Simulation summary

| Formula | Symmetry | Case | Functional | Remark | Result | lab value |
|---|---|---|---|---|---|---|
| wurtzite CdS | P63mc | - | AM05 | - | bulk modulus 56 GPa | bulk modulus 62.7 GPa (greenockite, single crystal, 298 K, adiabatic) |
| LaBi2RuO6 | R3 | - | PET-OMat-S (machine-learned potential) | - | lowest optical phonon at the zone centre (negative if imaginary) 68.05 cm⁻¹ | - |
| monoclinic WMo₃S₈ | Cm, No. 8 | [001] axis strained uniaxially by +1.5% | PBE+D3(BJ) | - | lattice constant a 24.02 Å; lattice constant b 3.144 Å; lattice constant c 5.546 Å; density 5.788 g/cm³; mean distance to the nearest neighbour 2.401 Å; shortest distance from S to its first shell of neighbours 2.399 Å | - |
| trigonal CdZnS₂ | P3m1, No. 156 | biaxial ε∥ = +2%, (0001) plane | HSE06 | - | computed band gap 2.55 eV | - |
| trigonal Sr₂H₃I | P3̄m1, No. 164 | [11̄00] axis strained uniaxially by +2% | PBE | without LO-TO splitting | highest zone-center phonon frequency 915 cm⁻¹ | - |
| tetragonal LuTaO₄ | P4̄m2, No. 115 | external pressure of 5 GPa | PBE | - | volume 11.2 Å³ per atom | LuTaO4 (P2/c) at ambient pressure: volume 11.92 Å³/atom (diffraction) |
| rhombohedral Al₂PAs | R3m, No. 160 | biaxial ε∥ = +1.5%, (0001) plane | GW (G0W0 from PBE) | - | computed band gap 2.07 eV | - |
| cubic CoNiSi | F4̄3m, No. 216 | - | r2SCAN | - | net magnetic moment 0.66 μB per atom | - |
| monoclinic Li₂ScTaS₄ | P2/m, No. 10 | - | PET-MAD-S 1.6 (machine-learned potential) | - | volume 16.8 Å³ per atom | - |
| cubic Mn₃Ge | Pm3̄m, No. 221 | - | PBEsol | - | net magnetic moment 1.26 μB per atom | Mn3Ge (D0_22, I4/mmm): saturation moment per atom 0.23 μB (298 K, composition Mn3.4Ge) |
| Sr7MnIr2O12 | R32 | - | PBE+U | - | computed gap between filled and empty bands at the mesh's k-points, which can be wider than the band gap (0 if under 0.1 eV) 0.00 eV | - |
| Ge4SSeTe2 | C2/m | - | PET-OMAD-S (machine-learned potential) | - | bulk modulus 59 GPa | - |
| rhombohedral MoSTe | R3m, No. 160 | biaxial ε∥ = -3%, (0001) plane | PBE+D3(BJ) | - | lattice constant a 3.223 Å; lattice constant c 19.45 Å; density 7.279 g/cm³; mean distance to the nearest neighbour 2.495 Å; shortest distance from Mo to its first shell of neighbours 2.394 Å; longest distance from Mo to its first shell of neighbours 2.697 Å | - |
| rhombohedral RhAl | R3̄m, No. 166 | - | PBE | - | computed band gap 0.00 eV | - |
| tetragonal CuSn₂SbCl₈ | P4mm, No. 99 | - | PET-MAD-S 1.6 (machine-learned potential) | doubtful: it includes the strain energy of another functional's geometry | formation energy -0.76 eV per atom | - |
| hexagonal InTe | P6₃/mmc, No. 194 | - | PW91 | doubtful: it includes the strain energy of another functional's geometry | energy relative to the R3m structure 48.39 meV/atom | - |
| tetragonal Sc₃P₂ | P4/m, No. 83 | biaxial ε∥ = -0.5%, (001) plane | PBE | - | strain normal to the (001) plane 0.366 % | - |
| SnGe | F-43m | - | PBE | doubtful | density of states within about 0.2 eV of the Fermi level 0.062 states/eV per atom | - |
| cubic BaTiO3 | Pm-3m | +1% uniaxial strain along [001] | MACE-MPA-0 (machine-learned potential) | - | energy relative to the unstrained cell 0.859 meV/atom; uniaxial stress, positive in tension 2.079 GPa | - |
| cubic BeTe | F4̄3m, No. 216 | - | PET-OMAD-S (machine-learned potential) | - | volume 22.1 Å³ per atom | - |
| orthorhombic WO₂F₂ | Pmc2₁, No. 26 | biaxial ε∥ = -2%, (100) plane | rev-vdW-DF2 | doubtful | longest distance from W to its first shell of neighbours 2.034 Å | - |
| monoclinic MgZnCl₄ | P2/m, No. 10 | - | LDA | doubtful | hole mass (harmonic mean over directions) 1.850 m_e | - |
| monoclinic Mg₃CdZn₂Te₆ | Pm, No. 6 | - | PBE | - | mean electron effective mass 0.11 electron masses | - |
| tetragonal NaYNi₂F₈ | I422, No. 97 | - | PBE+U | - | lattice constant a 5.377 Å; lattice constant c 10.47 Å | - |
| tetragonal CdMnSe₂ | I4₁/amd, No. 141 | - | HSE06 | - | computed smallest direct gap 0.594 eV; largest spin moment on one atom 4.511 μB | - |
| cubic BN | F4̄3m, No. 216 | - | LDA | - | hole mass (harmonic mean over directions) 0.523 m_e | - |
| Zn4ZrP2As2 | P4/mmm | +2% biaxial strain in the (001) plane, other dimensions held | PBE | - | computed band gap 0.00 eV | - |
| trigonal Cu₃In | P3̄m1, No. 164 | external pressure of 6 GPa | WC | doubtful | density of states within about 0.2 eV of the Fermi level 0.288 states/eV per atom | - |
| hexagonal Sc₂BiAlO₆ | P6̄m2, No. 187 | - | r2SCAN | - | hole mass (harmonic mean over directions) 0.880 m_e | - |
| tetragonal SnSiGe₂ | I4̄2d, No. 122 | biaxial ε∥ = -1%, (001) plane | PET-MAD-S 1.6 (machine-learned potential) | - | volume 24.5 Å³ per atom | - |
| hexagonal-diamond Ge | P6₃/mmc, No. 194 | - | GFN1-xTB (tight binding) | - | lowest optical phonon at the zone centre (negative if imaginary) 49.39 cm⁻¹ | - |
| Ni2CuAg | F-43m | - | PBEsol | - | net magnetic moment 0.10 μB per atom | - |